Simulation summary

When a sheet of InSnCrF6 [P3] (2 layers) is calculated with r2SCAN+rVV10 (remark: doubtful), the largest spin moment on one atom is 2.864 μB.
When neutral V_F in SrSnF6 [No. 148] (32 atoms/cell) is calculated with r2SCAN+rVV10 (remark: doubtful: differences from other cells or methods may come from unequal k-meshes, smearings or other settings), the largest spin moment on one atom is 0.155 μB.
We ran DFT (r2SCAN) on Sb_Se in Y2CdSe4 [No. 141] (1 in every 16 substituted) and found that its largest spin moment on one atom is 0.289 μB.
When NaLiReI6 [P312] is calculated with PBEsol+SOC (remark: not the ground state), the largest spin moment on one atom is 2.103 μB and the largest orbital moment on one atom, in size is 0.067 μB.
We ran hybrid DFT (HSE06) on neutral Br_i in FeOBr [No. 13] (24 atoms/cell) and found that its largest spin moment on one atom is 4.013 μB.
When Co2AgCu [No. 139] is calculated with HISS (remark: doubtful: the cells may be in different spin or electronic states, so their differences needn't come from the stated change), the largest spin moment on one atom is 2.291 μB.
We ran DFT (r2SCAN) on Rb2LiCrBr6 [No. 164] and found that its largest spin moment on one atom is 2.960 μB.
When MgTa3Fe8 [Cm] is calculated with hybrid DFT (HSE06), the largest spin moment on one atom is 2.879 μB.
When BaCoSO [No. 11] is calculated with DFT-PBEsol, the largest spin moment on one atom is 1.728 μB. When BaCoSO (Cmcm) is measured, the ordered moment is 2.75 μB (for Co, at 3.5 K, by neutron diffraction, on a powder).
We ran DFT (r2SCAN) on the (001) surface of GdBiO4 [P21/c] (3.9 Å film) and found that its largest spin moment on one atom is 6.899 μB.
We ran hybrid DFT (HSE06) on Ti7WO16 [No. 1] and found that its largest spin moment on one atom is 1.257 μB.
We ran r2SCAN+rVV10 on the double perovskite Ca2CoTeO6 (010) surface (5.6 Å slab) and found that its largest spin moment on one atom is 2.620 μB.
We ran rev-vdW-DF2+SOC on a two-dimensional (2D) nanosheet of MnAlTe4 [No. 10] (layer number N = 1) and found that its largest spin moment on one atom is 2.978 μB and its largest orbital moment on one atom, in size is 0.100 μB.
We ran vdW-DF2 on the (11-20) surface of AcCuF6 [R-3m] (3.6 Å film) and found that its largest spin moment on one atom is 1.082 μB.
When Li2UN2 [No. 164] is calculated with HSEsol, the largest spin moment on one atom is 1.946 μB.
We ran DFT-PBEsol on neutral V_C (site 2 of 2) in a sheet of ZnB2C8N8 (19 atoms/cell) (remark: doubtful: two programs disagree under PBEsol) and found that its largest spin moment on one atom is 0.656 μB.